According to MACE-MPA-0 (machine-learned potential), the (100) face of ordered Ba0.5Ca0.5ZrO3 (space group Imm2, no. 44) (11.8 Å film) (remark: doubtful: the cells may differ in a second way, such as a distortion that only some of them made, so their differences needn't come from the stated change) has an E_surf of 0.95 J m⁻².
At the EAM (force field) level, the (001) face of CrB-type ZrNi (12.2 Å film) shows an E_surf of 2.03 J m⁻².
At the PW91 level, a neutral indium vacancy in ordered In0.5Ga0.5Te (space group R-3m, no. 166) (28-atom cell, from the pure elements) (remark: doubtful: it includes the strain energy of another functional's geometry) shows a ΔE_f of 0.29 eV.
At the GGA-PBE level, the (001) face of Sb3N5 (space group Cmcm, no. 63) (10.4 Å film) shows an electron affinity χ of 5.38 eV.
According to LDA, ordered Mg0.25Zn0.75O (space group Pm, no. 6) has a directionally averaged hole effective mass (harmonic mean) of 0.692 m₀.
At the PBE+D3(BJ) level, AlBP2 (space group Imm2) shows an average volume per atom of 17.7 Å³/atom.
At the WC level, the (11-20) surface of theta-TaN (space group P-6m2) (8.9 Å film) shows a work function φ of 4.21 eV. Experimentally, TaN (phase not stated) has a work function of 4.3 eV (film, approximate, gate metal).
According to GGA-PBEsol, a neutral Si vacancy (site 1 of 4) in Si (space group P-1) (32-atom cell, from the pure elements) has a ΔE_f of 2.85 eV.
At the GGA-PBE level, Ba substituting for Sr in SrPt2 (space group Fd-3m) (1 in 8) shows a unit-cell edge length a of 7.899 Å, a mean distance between the dopant and its 16 nearest neighbours of 3.338 Å and an atomic volume change ΔΩ/Ω_0 of 0.788 %.
At the LDA level, substitutional indium on the lead site in PbSnSe2 (space group R-3m, no. 166) (1 in 7) shows a unit-cell edge length a of 4.206 Å, a lattice constant c of 20.76 Å, a mean distance between the dopant and its 6 nearest neighbours of 2.982 Å and an atomic volume change ΔΩ/Ω_0 of -0.386 %.
According to MACE-MPA-0 (machine-learned potential), a neutral V-on-W antisite in WVS4 (space group P-6m2) (24-atom cell, from the pure elements) (remark: doubtful: it includes the strain energy of another functional's geometry) has a ΔE_f of -0.16 eV.
At the LAK level, a (11-20) thin film of ordered Cd0.5Hg0.5S (about 8 Å thick ({110} on the underlying cubic axes)) shows an E_vac − E_VBM of 6.16 eV.
At the MS2 level, the (110) surface of zircon-type YAsO4 (space group I41/amd) (10.0 Å film) shows a calculated electronic band gap of 4.01 eV.
According to HSE06, a neutral arsenic vacancy (next to 1 Al and 3 B) in Al4B2As3Sb3 (space group P3m1, no. 156) (36-atom cell) (remark: doubtful: the moment doesn't fit the electron count, so bands are partly filled on this k-mesh) has a calculated energy gap between occupied and unoccupied states of 0.000 eV, a cell spin magnetic moment of 1.49 μB and a highest spin magnetic moment among all atomic sites of 0.168 μB.
According to GGA-PBEsol, the (010) surface of In2AlPSb2 (space group Imm2) (4.4 Å film) has an electron affinity χ of 4.00 eV.
According to SevenNet-l3i5 (machine-learned potential), Sn substituting for Al in IrAl2 (space group P4/mmm) (1 in 16) has a substitutional energy of -0.15 eV.
According to GGA-PBE, the (001) surface of NiSb2 (space group Pnnm) (5.8 Å film) has an average nearest-neighbor distance ⟨d_NN⟩ of 2.473 Å, a distance between the top and bottom atomic planes of the slab of 3.755 Å and a minimum atomic pair distance r_min of 2.456 Å.
At the GGA-PBEsol level, hafnium silicate (space group P6_3mc, no. 186) shows an average volume per atom of 23.0 Å³/atom. Experiment gives HfSiO4 (I41/amd) a volume of 10.73 Å³/atom (diffraction).
According to LDA, substitutional chlorine on the oxygen site (next to 3 W) in ordered W0.5Mo0.5O2 (space group P-6m2, no. 187) (25% Cl) (remark: doubtful) has a cell spin magnetic moment of 0.063 μB and a highest spin magnetic moment among all atomic sites of 0.049 μB.
According to optB86b-vdW, KRbHg7 (space group P3m1, no. 156) has an E_form of -0.24 eV/atom.
According to HSE06, Al4P3As (space group Amm2) (under -1% of biaxial strain in the (001) plane) has a calculated largest energy gap near the Fermi level of 1.929 eV and a calculated energy gap between occupied and unoccupied states of 1.929 eV.
According to GGA-PBEsol, a neutral titanium vacancy (site 2 of 3) in Ti3PtSi4 (space group Pm, no. 6) (32-atom cell) has an average displacement of first-nearest-neighbor atoms away from the defect site of -0.091 Å and a maximum host-atom displacement of 0.166 Å.
According to LDA, the (11-20) face of ordered AlP0.8As0.2 (space group R3m, no. 160) (3.9 Å film) (remark: doubtful: it includes the strain energy of another functional's geometry) has an E_surf of 0.87 J m⁻².
According to PBEsol+D3(BJ)+SOC, the (110) face of gallium arsenide (16.3 Å film) has an E_vac − E_VBM of 4.89 eV. In experiments on the (110) surface of GaAs (F-43m), the ionisation energy is 5.5 eV (zinc blende, single crystal, (110) face, cleaved in UHV).
At the GGA-PBE level, the (010) face of CsInTe3 (space group P2_1/c, no. 14) (6.6 Å film) shows an electron affinity χ of 2.84 eV.
At the GGA-PBE level, Co2GaAl (space group P4/mmm) shows an E_form of -0.42 eV/atom.
According to r²SCAN, Sn substituting for In in In2MnFeO6 (space group P-6m2) (1 in 6) (remark: not the ground state; doubtful: it includes the strain energy of another functional's geometry) has a substitutional energy of 0.65 eV.
According to GGA-PBEsol, PtCu6 (space group C2/m, no. 12) has a mean density of states in a window of roughly ±0.2 eV centred on E_F of 0.331 states/eV per atom.
At the r²SCAN level, the (110) surface of β-PtI2 (space group P21/c) (10.3 Å film) shows an electron affinity χ of 4.78 eV.
According to GGA-PBEsol, the (001) surface of OsO2 (space group P42/mnm) (9.6 Å film) has an E_surf of 2.28 J m⁻².
According to MACE-MPA-0 (machine-learned potential), a neutral nitrogen vacancy (site 2 of 2) in Hf2NbN3 (space group Immm, no. 71) (30-atom cell, from the pure elements) has a ΔE_f of 2.24 eV.
According to RPBE, the neutral silicon self-interstitial in GeSi2N4 (space group Cc, no. 9) (28-atom cell, from the pure elements) (remark: doubtful: it includes the strain energy of another functional's geometry) has a ΔE_f of 7.58 eV.